Simulation summary

compound	symmetry	case	functional	remark	result	experiment
K5H4F	R-3m	-	HSE06 hybrid DFT	-	theoretical band gap Eg 4.54 eV	-
hexagonal molybdenum dinitride (MoN2)	P63/mmc	uniaxially strained by -2.4% along [11-20]	PET-OMAD-S (machine-learned potential)	-	κl,avg (300 K) 101.6 W m-1 K-1; κph(300 K) perpendicular to the c axis 95.15 W m-1 K-1; c-axis component of the lattice thermal conductivity tensor at 300 K 114.5 W m-1 K-1; average κL at 300 K (isotopically pure) 142.1 W m-1 K-1	-
TaTi5C3	P31m	-	TPSS	-	density of electronic states g(E) within roughly 0.2 eV on either side of the Fermi level 0.910 states/eV per atom	-
LaAuOS	Cmme	-	r2SCAN meta-GGA	-	enthalpy of formation -2.22 eV per atom	-
orthorhombic AsGa3InP3	Amm2	-	HSE06 hybrid DFT	-	lattice constant a 3.976 Å; lattice parameter b 7.963 Å; lattice constant c 11.27 Å; calculated density 4.577 g/cm^3; nearest-neighbor distance averaged over all atoms 2.397 Å; average distance between Ga and its 4 nearest neighbours 2.412 Å	-
rhombohedral Ga3MoSc2	R-3m	-	r2SCAN-L	-	density of electronic states g(E) within roughly 0.4 eV on either side of the Fermi level 0.669 states/eV per atom	-
monoclinic AlB2N4Sc	Pm	-	DFT-LDA	-	enthalpy of formation -1.31 eV per atom	-
tetragonal AgAuCa6Ga4	I4/mmm	-	DFT (PBEsol)	-	density of electronic states g(E) within roughly 0.4 eV on either side of the Fermi level 0.508 states/eV per atom	-
tetragonal Ba3O4Pt	I4/mmm	+1% (001) biaxial strain	DFT (PBEsol)	-	strain energy per atom 3.438 meV atom⁻¹; direction-averaged in-plane stress σip (positive for tension) 3.061 GPa	-
cubic GaNiTa	F-43m	+2% biaxial strain parallel to (001), zero out-of-plane strain	PET-OMat-S (machine-learned potential)	without LO-TO splitting	highest optical phonon frequency at Γ 248 1/cm	-
monoclinic I5LiSn2	C2	uniaxially strained by +1% along [100]	DFT (PBEsol)	-	static dielectric constant 29.0	-
IrRu	Pm-3m	-	DFT (PBEsol)	-	mean atomic volume 14.2 Å³ per atom	-
orthorhombic PbSn3Te4	Cmmm	-	DFT (PBEsol)	doubtful: differences from other cells or methods may come from unequal k-meshes, smearings or other settings	minimum optical phonon frequency ω_min at the Γ point (imaginary modes negative) 20.37 1/cm	-
hexagonal BeNaSb	P-6m2	-	DFT-LDA	-	GH 20.27 GPa; Young's modulus E in the Hill approximation 51.67 GPa; c11 130.2 GPa; c12 38.70 GPa; c13 5.62 GPa; c33 44.14 GPa	-
rhombohedral AlInN4Sc2	R-3m	+0.75% (0001) biaxial strain	DFT (PBEsol)	without LO-TO splitting	highest optical phonon frequency at Γ 662 1/cm	-
rhombohedral BaCa2O6Se	R-3	+1% (0001) biaxial strain	HSE06 hybrid DFT	without LO-TO splitting	highest optical phonon frequency at Γ 702 1/cm	-
wurtzite ZnO	P63mc	+1% uniaxial strain along [1-100]	DFT (PBEsol)	without LO-TO splitting	highest optical phonon frequency at Γ 527 1/cm	ZnO (P63mc): highest zone-centre phonon 552 cm⁻¹ (the silent B1 mode, at 10 K, by inelastic neutron scattering, on a single crystal)
cubic AlGaMn6N2	Fm-3m	-	DFT (PBEsol)	-	c44 133.3 GPa; largest single-site spin moment (m_max) 0.899 μ_B; Hill-averaged Poisson ratio 0.251; polycrystalline longitudinal sound velocity 8.001 km/s; vt (polycrystal) 4.611 km/s; Debye temperature ΘD from the average sound velocity 700.3 K	-
monoclinic AsF6NS2	C2/m	pressure: 1.5 GPa	TASK	-	theoretical band gap Eg 2.91 eV	-
orthorhombic Mg3Se2Te	Imm2	-	r2SCAN0	-	theoretical minimum direct energy gap 4.006 eV	-
cubic AuNb3	Pm-3n	+1.5% (111) biaxial strain	HISS	-	mean atomic volume 17.8 Å³ per atom	unstrained AuNb3 (Pm-3n): volume 17.66 Å³/atom (diffraction)
BaN2	C2/c	-	PET-OMat-S (machine-learned potential)	-	mean atomic volume 19.4 Å³ per atom	volume 18.37 Å³/atom (295 K, diffraction)
rhombohedral Al2Ga3N2P3	R3m	-	SevenNet-l3i5 (machine-learned potential)	-	mean atomic volume 17.0 Å³ per atom	-
tetragonal CdCl2F2Rb2	I4/mmm	pressure: 1.5 GPa	AM05	without LO-TO splitting	highest optical phonon frequency at Γ 325 1/cm	-
rhombohedral zirconium disulfide (ZrS2)	R-3m	+1% biaxial strain parallel to (0001), zero out-of-plane strain	rVV10	-	strain energy per atom 2.255 meV atom⁻¹; direction-averaged in-plane stress σip (positive for tension) 1.522 GPa	-
tetragonal Hf2Pt3	I4/mmm	-	r2SCAN meta-GGA	-	enthalpy of formation -1.18 eV per atom	-
monoclinic Br2HK	C2/c	-	DFT (PBEsol)	-	mean atomic volume 30.6 Å³ per atom	-
orthorhombic CdCu2S2Se2Ti	Fmm2	-	DFT-LDA	-	GH 13.71 GPa; Young's modulus E in the Hill approximation 39.11 GPa; Hill-averaged Poisson ratio 0.426; polycrystalline longitudinal sound velocity 4.544 km/s; vt (polycrystal) 1.630 km/s	-
trigonal OTi6	P-31m	uniaxially strained by +2.4% along [0001]	GFN1-xTB (tight binding)	without LO-TO splitting	highest optical phonon frequency at Γ 307 1/cm	-
ScZrInGa	P4mm	-	r2SCAN meta-GGA	-	enthalpy of formation -0.55 eV per atom	-
tetragonal AlBaGaSe4	P4/nbm	-	r2SCANh	-	theoretical minimum direct energy gap 3.226 eV	-
cubic ordered CdTe0.75Se0.25	P-43m	-	DFT-LDA	-	mean atomic volume 31.1 Å³ per atom	-